Simulation summary

HgIn4P4S (R3m) / r2SCAN+D3(BJ)-ATM / theoretical widest gap near the Fermi level: 0.802 eV / theoretical gap between filled and empty levels: 0.802 eV
β-GaSe (P6$_{3}$/mmc), Pd$_\text{Ga}$, 1 in 16 / HSE06+D3(BJ) (remark: doubtful: a missing or small moment may come from starting with too little spin, or none) / theoretical widest gap near the Fermi level: 0.659 eV / net spin moment of the cell: 0.000 μB / largest spin moment on one atom: 0.000 μB; vs experiment: undoped GaSe (P63/mmc): band gap 2.0 eV
Ruddlesden–Popper Ti$_{2}$Sr$_{3}$O$_{7}$ (I4/mmm), Rb$_\text{Sr}$ (12-fold site), 1 in 6 / HSE06 / theoretical widest gap near the Fermi level: 2.651 eV / theoretical gap between filled and empty levels: 0.000 eV / net spin moment of the cell: 1 μB / largest spin moment on one atom: 0.414 μB; vs experiment: undoped Ti2Sr3O7 (layered perovskite, I4/mmm): band gap 3.2 eV
SnPb$_{7}$Se$_{8}$ (P$\bar{1}$) / evGW@r2SCAN / theoretical widest gap near the Fermi level: 0.430 eV / theoretical gap between filled and empty levels: 0.430 eV
triclinic CaGe$_{2}$O$_{5}$, Cr$_\text{Ca}$, 1 in 4 / r2SCAN+rVV10 / theoretical widest gap near the Fermi level: 1.337 eV / theoretical gap between filled and empty levels: 0.736 eV
cubic CaSiO$_{3}$ perovskite (Pm$\bar{3}$m), Pd$_\text{Si}$, 12.5% Pd / B1WC / theoretical widest gap near the Fermi level: 3.040 eV / theoretical gap between filled and empty levels: 2.817 eV
YVO4 (I41/amd) / r2SCANh / theoretical widest gap near the Fermi level: 4.261 eV / theoretical gap between filled and empty levels: 4.261 eV; vs experiment: band gap 3.8 eV
Si$_{2}$CN$_{4}$ (Pc), Ni$_\text{Si}$, 1 in 8 / TASK / theoretical widest gap near the Fermi level: 4.011 eV / theoretical gap between filled and empty levels: 0.107 eV